Crystal, Space group, Case, Method, Compression modulus [GPa], expt.
tetragonal ordered AlAs0.5Sb0.5, P-4m2, -, DFT-PBEsol, 62, -
tetragonal BrMgPV, P4/mmm, -, PET-OMat-S (machine-learned potential), 59, -
tetragonal Pr2AuO4 (praseodymium gold oxide), I4/mmm, -, SevenNet-l3i5 (machine-learned potential), 129, -
TiWSi4, F222, -, MACE-MPA-0 (machine-learned potential), 215, -
hexagonal ordered W0.5Mo0.5N, P6_3/mmc, -, PET-MAD-S 1.6 (machine-learned potential), 299, -
monoclinic ordered CoW0.5Mo0.5O4, P2, -, PET-OMat-S (machine-learned potential), 142, -
tetragonal intermetallic AlCu, P4/mmm, -, DFT (LDA), 133, -
B1 SSc, -, -, WC, 115, -
cubic intermetallic LiAg2Al, Fm-3m, constrained to the LiAg2In lattice, DFT-PBE, 34, -
tetragonal Br4Cl2Cs2Sn, I4/mmm, -, MACE-MPA-0 (machine-learned potential), 9, -
trigonal ordered GaSe0.75S0.25, P3m1, -, DFT (LDA), 34, -
RbCaF3, Pm-3m, -, DFT-r2SCAN, 56, "bulk modulus = 50.33 GPa (cubic perovskite, 298 K, adiabatic, from single-crystal elastic constants, ultrasonic pulse)"
monoclinic intermetallic MgNbMo2, P2/m, -, PET-MAD-S 1.6 (machine-learned potential), 167, -
cubic Al3As4B, P-43m, -, PET-OMat-S (machine-learned potential), 76, -
m-HfO2, -, -, DFT-PBE, 198, bulk modulus = 195 GPa (X-ray diffraction under pressure)
alpha-GeSe, Pnma, -, DFT (LDA), 45, bulk modulus = 37.9 GPa
monoclinic Pd2FeNiO4 (palladium iron nickel oxide), C2/m, -, PET-OMat-S (machine-learned potential), 149, -
orthorhombic Ti2SnO6 (titanium tin oxide), C222, -, rigid-ion Morse (force field), 83, -
cubic Sn, Pm-3m, -, DFT-PBE, 47, Sn (I41/amd): bulk modulus = 53 GPa
monoclinic ordered Cd0.25Mg0.75O, Cm, -, PET-OMat-S (machine-learned potential), 106, -
monoclinic ordered Sr0.5Ca0.5Al2Si2, P2/m, -, MACE-MPA-0 (machine-learned potential), 61, -
CsCl-type MgY, -, -, DFT-PBE, 42, bulk modulus = 42 GPa (Voigt average from measured stiffnesses)
cubic intermetallic Mo3Ag, Pm-3n, -, PET-OMAD-S (machine-learned potential), 238, -
tetragonal BaNbO2P, P4/mmm, -, DFT-r2SCAN, 133, -